- HgSe2Te4Zn5 (#156), phosphorus dopant on a selenium site (P_Se) (next to 3 Hg and 1 Zn), substitution level 1/6: GGA-PBEsol computed max. energy gap near EF 0.344 eV, computed ε(lowest unoccupied) − ε(highest occupied) 0.000 eV
- antifluorite Li2Se, (111) surface plane, film thickness 13.7 Å: GGA-PBEsol average distance from each atom to its closest neighbor 2.552 angstrom, extent of the slab's atomic coordinates along the surface normal 11.69 angstrom, min. internuclear distance 2.518 angstrom
- alpha-quartz SiO2 (P3221), (0001) surface, 5.5 Å film: MACE-MPA-0 (machine-learned potential) surface energy γ 2.20 J m-2 [experiment: SiO2 (quartz, P3121): mean surface energy = 0.78 J/m² (powder)]
- InN (F-43m), (110) surface, 14.3 Å film: rSCAN CBM depth below vacuum 5.03 eV [experiment: InN (P63mc): electron affinity = 5.8 eV (approximate)]
- ordered Hf0.25Zr0.75O2 (#25), niobium dopant on a zirconium site (Nb_Zr) (site 2 of 2), substitution level 1/12: r²SCAN net spin magnetic moment per cell 1 Bohr magnetons, maximum site-projected spin moment 0.463 Bohr magnetons
- ordered W0.75Mo0.25Si2 (#65), (010) surface plane, film thickness 7.8 Å: r²SCAN work function φ 4.59 eV
- CdI2-type HfSe2: PBE+D3(BJ) atomic volume 24.2 Å³ per atom
- CoCu2Ni (#47): EAM (force field) Hill shear modulus 68.17 GPa, Hill Young's modulus EH 176.9 GPa, isotropic Poisson ratio (VRH) 0.298, longitudinal sound velocity vl (polycrystalline) 5.150 km s⁻¹, speed of sound (shear waves, polycrystal) 2.764 km s⁻¹, Debye temperature from elastic constants 408.4 K
- Ge6Si (#8), gallium dopant on a germanium site (Ga_Ge) (site 3 of 12), dopant: Ga, 4.17%: GGA-PBEsol computed ε(lowest unoccupied) − ε(highest occupied) 0.000 eV
- Ag2CaHfSn4 (#123): GGA-PBEsol density of states within about 0.4 eV of the Fermi energy 0.438 states/eV per atom
- In3PAsSb (P3m1): HSE03 computed E_gap 0.00 eV
- AgInTe2 (#115): r²SCAN elastic stiffness constant C44 19.07 GPa, isotropic Poisson ratio (VRH) 0.350, longitudinal sound velocity vl (polycrystalline) 3.227 km s⁻¹, speed of sound (shear waves, polycrystal) 1.548 km s⁻¹, Debye temperature from elastic constants 159.9 K [experiment: AgInTe2 (chalcopyrite, I-42d): Debye temperature = 156 K (calorimetric, 0 K value, low-temperature specific heat); AgInTe2 (diamond-like, I-42d): longitudinal speed of sound = 3.159 km/s (ceramic, ultrasonic resonance interference), transverse speed of sound = 1.516 km/s (ceramic, ultrasonic resonance interference)]
- Ba3CdO6Sr2 (#47): SevenNet-l3i5 (machine-learned potential) (remark: doubtful: the cell and its end members may not have kept one structure) mixing enthalpy with respect to Pmmm Sr5CdO6 and Pmmm Ba5CdO6 63.47 meV per atom
- Sr2CuO4, (001) film, about 12 Å thick (on the ordered crystal's own axes), with Ca for the outermost Sr: GGA-PBEsol degree of spin polarisation around EF -13.37 %, maximum site-projected spin moment 0.035 Bohr magnetons
- ordered CdS0.5Se0.5 (#156), (11-20) surface plane, film thickness 6.3 Å: GGA-PBEsol ionization potential 5.95 eV
- AlB4Zr (#47), neutral zirconium-on-aluminum antisite defect (Zr_Al), 24 atoms per supercell, pure elements as reference: SevenNet-0 (machine-learned potential) defect formation enthalpy ΔHf -2.98 eV